First-principles data

GGA-PBEsol predicts that Co2Ga2Ge [P-3m1] has a mean atomic volume of 13.3 Å³ per atom. MS1 predicts that LiSe [P63/mmc] has a mean atomic volume of 19.6 Å³ per atom. MACE-MPA-0 (machine-learned potential) gives Mo2Ni3Au3 [Pmmn] a mean atomic volume of 14.8 Å³ per atom. PET-MAD-S 1.6+D3(BJ) (machine-learned potential) predicts that C8H2F4O4 [C2/m] (4.5 GPa) has a mean atomic volume of 9.7 Å³ per atom. GGA-PBEsol gives Rh3Pb2S2 [R-3m] (-1.6% biaxial strain in the (0001) plane) a mean atomic volume of 18.1 Å³ per atom. GGA-PBEsol gives In3GaAl2As6 [Cm] ((001) plane strained biaxially by +2.4%) a mean atomic volume of 26.0 Å³ per atom. HSE predicts that SiC2N4 [Pn-3m] (+3.6% biaxial strain in the (111) plane) has a mean atomic volume of 20.3 Å³ per atom. rev-vdW-DF2 gives P [Pa-3] (1.5 GPa) a mean atomic volume of 14.4 Å³ per atom. Experimentally, P (Cmce) at ambient pressure has a volume of 19.03 Å³/atom (293 K, diffraction). HSE06+D3(BJ) predicts that C2H5N7O4 [P21/c] (0.5 GPa) has a mean atomic volume of 9.3 Å³ per atom. Experiment gives C2H5N7O4 (P21/c) at ambient pressure a volume of 9.37 Å³/atom (153 K, diffraction). MACE-MPA-0 (machine-learned potential) gives A15 Ta a mean atomic volume of 18.7 Å³ per atom. Measurements on Ta (P-421m) find a volume of 18.44 Å³/atom (295 K, diffraction). r²SCAN predicts that γ-Nb4N3 (-0.75% [110] uniaxial strain) has a mean atomic volume of 11.8 Å³ per atom. optPBE-vdW predicts that NbTi3Se6Te2 [P3m1] has a mean atomic volume of 24.8 Å³ per atom.